Computed values

We ran r2SCAN+D3(BJ) on C7H3F2N [#11] (under an applied pressure of 3 GPa) and found that its cell length a is 3.450 Å, its cell parameter along the b axis is 7.275 Å, its c-axis lattice parameter is 10.03 Å, its mass per unit volume is 1.835 g/cm3, its average nearest-neighbor distance is 1.194 Å and its minimum distance from N to its nearest neighbors is 1.156 Å.
We ran r²SCAN on Mo4TaW5 [#123] and found that its cell length a is 3.174 Å, its c-axis lattice parameter is 15.93 Å, its mass per unit volume is 15.36 g/cm3, its average nearest-neighbor distance is 2.743 Å, its minimum distance from W to its nearest neighbors is 2.733 Å and its distance from tungsten to the furthest atom in its first coordination sphere is 2.791 Å.
When Cd2Ga3VZn [#12] is calculated with PBEsol, the cell length a is 9.199 Å, the cell parameter along the b axis is 5.508 Å, the c-axis lattice parameter is 5.691 Å, the mass per unit volume is 7.521 g/cm3, the average nearest-neighbor distance is 2.680 Å and the angle between the a and c axes of the conventional cell is 122.6 degrees.
When CoNi4PtW6 [#38] (under biaxial strain of -1.5% in the (100) plane) is calculated with r²SCAN, the cell length a is 2.682 Å, the cell parameter along the b axis is 5.223 Å, the c-axis lattice parameter is 22.53 Å, the mass per unit volume is 16.75 g/cm3, the average nearest-neighbor distance is 2.589 Å and the minimum distance from Pt to its nearest neighbors is 2.611 Å.
When NSiZr3 [#63] is calculated with r²SCAN, the cell length a is 3.464 Å, the cell parameter along the b axis is 11.15 Å, the c-axis lattice parameter is 8.604 Å, the mass per unit volume is 6.314 g/cm3 and the average nearest-neighbor distance is 2.367 Å.
When Bi3In3SeTe5 [#8] is calculated with r²SCAN, the cell length a is 7.644 Å, the cell parameter along the b axis is 13.24 Å, the c-axis lattice parameter is 8.607 Å, the mass per unit volume is 6.744 g/cm3, the average nearest-neighbor distance is 3.096 Å and the angle between the a and c axes of the conventional cell is 107.3 degrees.
We ran HSE06 on Y3GaO6 [Cmc21] (+0.8% uniaxial strain along [100]) and found that its cell length a is 8.901 Å, its cell parameter along the b axis is 11.06 Å, its c-axis lattice parameter is 5.383 Å, its mass per unit volume is 5.419 g/cm3, its average nearest-neighbor distance is 2.029 Å and its minimum distance from Y to its nearest neighbors is 2.191 Å. As measured, Y3GaO6 (Cmc21) has a = 8.843, b = 11.098, c = 5.398 Å (powder, 295 K, X-ray diffraction, on the paper's own axes).
We ran r²SCAN on double perovskite CoFeLa2O6 [#148] and found that its cell length a is 5.491 Å, its c-axis lattice parameter is 13.19 Å, its mass per unit volume is 7.069 g/cm3, its average nearest-neighbor distance is 2.032 Å, its minimum distance from La to its nearest neighbors is 2.434 Å and its distance from lanthanum to the furthest atom in its first coordination sphere is 2.744 Å.
When ordered Cd0.25Zn0.75O [#115] is calculated with HSE06, the cell length a is 3.315 Å, the c-axis lattice parameter is 9.486 Å, the mass per unit volume is 5.935 g/cm3, the average nearest-neighbor distance is 2.016 Å, the minimum distance from O to its nearest neighbors is 1.992 Å and the distance from oxygen to the furthest atom in its first coordination sphere is 2.187 Å.
We ran r2SCAN+rVV10 on C6H14F2N2O10Sn2 [#2] (under an applied pressure of 3 GPa) and found that its cell length a is 5.884 Å, its cell parameter along the b axis is 7.169 Å, its c-axis lattice parameter is 7.765 Å, its mass per unit volume is 2.975 g/cm3, its average nearest-neighbor distance is 1.197 Å and its minimum distance from O to its nearest neighbors is 0.965 Å. In experiments on C6H14F2N2O10Sn2 (P-1), a = 6.045, b = 7.704, c = 8.025 Å (crystal structure determination, on the paper's own axes).
When ordered AlP0.2Sb0.8 [#82] is calculated with HSE06, the cell length a is 9.516 Å, the c-axis lattice parameter is 6.024 Å, the mass per unit volume is 3.975 g/cm3, the average nearest-neighbor distance is 2.528 Å, the minimum distance from P to its nearest neighbors is 2.402 Å and the distance from phosphorus to the furthest atom in its first coordination sphere is 2.402 Å.
We ran PBEsol on Au2Cu2Ni5 [#71] (under biaxial strain of +2% in the (001) plane) and found that its cell length a is 3.674 Å, its cell parameter along the b axis is 7.883 Å, its c-axis lattice parameter is 7.691 Å, its mass per unit volume is 12.14 g/cm3, its average nearest-neighbor distance is 2.478 Å and its minimum distance from Ni to its nearest neighbors is 2.440 Å.